According to r2SCAN, blossite (Cu2V2O7) has a largest spin moment within a sphere of 0.65 μB, a mean spin splitting in the top 1 eV of filled states of 0.015 eV, a mean spin splitting in the bottom 1 eV of empty states of 0.009 eV and a best other order less best altermagnet of 2.2 meV per magnetic atom. When it is measured, the ordered moment is 0.93 μB (for Cu, neutron diffraction). At the r2SCAN+U level, Li5Ni3Co2O10 in P-1, triclinic shows a largest spin moment within a sphere of 1.60 μB. At the r2SCAN level, SrLaCuO4 in I4mm, tetragonal shows a largest spin moment within a sphere of 0.77 μB. According to r2SCAN, Mg5MnAu6 in Immm, orthorhombic has a largest spin moment within a sphere of 4.24 μB. At the r2SCAN level, PuAl4 in Imma, orthorhombic shows a largest spin moment within a sphere of 4.97 μB. According to r2SCAN, VCoRuAl in F-43m, cubic has a largest spin moment within a sphere of 1.34 μB. At the r2SCAN+rVV10 level, Cs3Sc3NpSe8 in R-3m, rhombohedral shows a largest spin moment within a sphere of 3.06 μB. At the r2SCAN level, CuGaF6 in R-3, rhombohedral shows a largest spin moment within a sphere of 1.24 μB. According to r2SCAN, CeCr6S8 in R-3, rhombohedral has a largest spin moment within a sphere of 2.88 μB. At the r2SCAN+rVV10 level, Cs2NbNiS4 in Fddd, orthorhombic shows a largest spin moment within a sphere of 0.82 μB. According to r2SCAN, ScTi2ZnN in P4/mmm, tetragonal has a largest spin moment within a sphere of 0.22 μB. At the r2SCAN+rVV10 level, Cs2NiRh2Se4 in Fmmm shows a largest spin moment within a sphere of 0.65 μB and a best other order less best altermagnet of -75 meV per magnetic atom.